Calculated properties

formula & space group & case & method & remark & result & measured \\
\hline
In₂SbBi & I4̄2d & - & AM05 & - & enthalpy of formation -0.03 eV atom⁻¹ & - \\
Ca2RhPt3 & R-3m & +2.25% shear strain between [1-100] and [0001] & r2SCAN & without LO-TO splitting & highest-frequency Γ mode without LO–TO splitting 239 cm⁻¹ & - \\
Na₃HF₂ & Immm & - & HSE06 & - & theoretical smallest valence-to-conduction band gap at the same k-point 6.870 eV & - \\
Ge₃C & P3m1 & - & GFN1-xTB (tight binding) & - & elastic stiffness coefficient c33 208.4 GPa; elastic stiffness coefficient c44 34.13 GPa; Poisson's ratio (Voigt–Reuss–Hill average) 0.351; calculated Vickers hardness (empirical relation) 4.721 GPa; polycrystalline longitudinal elastic wave velocity vl 5.151 km s⁻¹; transverse acoustic velocity vT in polycrystalline form 2.465 km s⁻¹ & - \\
Ba₂RuRhSn₂ & P4̄m2 & - & HSE06 & without LO-TO splitting & highest-frequency Γ mode without LO–TO splitting 212 cm⁻¹ & - \\
LiInSe2 & P-4m2 & - & PET-MAD-S 1.6 (machine-learned potential) & - & incompressibility 36 GPa & - \\
KS₈ & I4/mmm & - & LDA & - & enthalpy of formation -0.27 eV atom⁻¹ & - \\
FeIr₃ & P4/mmm & - & PBEsol+SOC & - & density of states within about 0.4 eV of the Fermi energy 1.093 states/eV per atom; largest on-site spin moment 2.244 μ_B; largest magnitude of the atomic orbital moment μL 0.104 μ_B & - \\
Ca6ZrS8 & Fm-3m & - & HSE06 & - & theoretical bandgap energy 3.08 eV & - \\
Cs₂Ge₂O₃ & R3̄m & at the lattice parameters of Cs₂Sn₂O₃ & r2SCAN & without LO-TO splitting & highest-frequency Γ mode without LO–TO splitting 515 cm⁻¹ & - \\
YIrH₆ & R3̄m & - & vdW-DF2 & - & enthalpy of formation -0.41 eV atom⁻¹ & - \\
BaAgSb & I4₁md & - & PBEsol & - & mean atomic volume 30.7 A^3/atom & BaAgSb (P63/mmc): volume = 30.99 Å³/atom (diffraction) \\
B₃As₂Bi & P3m1 & - & PET-OMat-S (machine-learned potential) & - & enthalpy of formation 0.40 eV atom⁻¹ & - \\
1T-hafnium disulfide & P3̄m1 & - & DSH & - & theoretical bandgap energy 1.91 eV & band gap = 1.9 eV \\
Ti₄ZnCoN₂ & Amm2 & - & HSE06 & - & density of states within about 0.4 eV of the Fermi energy 0.413 states/eV per atom; maximum zone-centre vibrational frequency of the computational cell 626.1 cm⁻¹ & - \\
hexagonal lithium iodate & - & under 10 GPa pressure & HSE06 & - & theoretical bandgap energy 4.52 eV & LiIO3 (P63) at ambient pressure: band gap = 4.43 eV (experimental indirect gap at room temperature) \\